Calculated properties

formula & space group & case & theory & remark & volume [Å³ per atom] & experimental value \\
\hline
CoNi₃Pt₂ intermetallic & P3m1 & - & HSE06 & - & 13.3 & - \\
Rb3LaF6 & C2/m & - & r²SCAN & - & 22.7 & - \\
NbNiIrPt intermetallic & Pmmm & - & HSE06 & - & 14.1 & - \\
BaO₉Sn₂Sr₂Zr & P3m1 & - & PBEsol & - & 13.8 & - \\
Al₂As₂GaSb & P1 & - & PBEsol & - & 24.7 & - \\
YTiNb₂Ge₂ (yttrium titanium niobium germanide) & P4mm & - & HSE06 & - & 19.0 & - \\
Ba₃Sc₂ZrO₉ (barium scandium zirconium oxide) & P3̄m1 & +3% biaxial strain in the (11-20) plane & r²SCAN & - & 15.2 & - \\
Be2Ge2BiSb3 & C2 & - & PBEsol & - & 25.6 & - \\
IK₂O₆Y & Fm3̄m & +2% biaxial strain in the (001) plane & HSE06 & - & 14.3 & - \\
tetragonal O₃W & P4/nmm & -3.6% biaxial strain in the (100) plane & PBEsol & doubtful: the cell's symmetry or starting geometry may have kept it from a lower structure & 13.5 & unstrained O3W (P4/nmm): volume = 13.83 Å³/atom (diffraction) \\
BaSrAsI & R3m & - & PET-OMat-S (machine-learned potential) & - & 39.9 & - \\
ordered P₂Se₀.₂₅S₀.₇₅ & Cm & - & r2SCAN+rVV10 & - & 20.2 & - \\
Sn6S3Te2Se & Cm & - & PET-MAD-S 1.6 (machine-learned potential) & - & 28.6 & - \\
Cd₂H₂O₃ & P3̄m1 & - & PBEsol+D3(BJ) & - & 10.6 & - \\
Ba₂Cd₃AuGe₄ (barium cadmium gold germanide) & C222 & - & vdW-DF3-opt1 & - & 23.8 & - \\
Cd₃S₂Te & C2 & - & PBEsol & - & 24.2 & - \\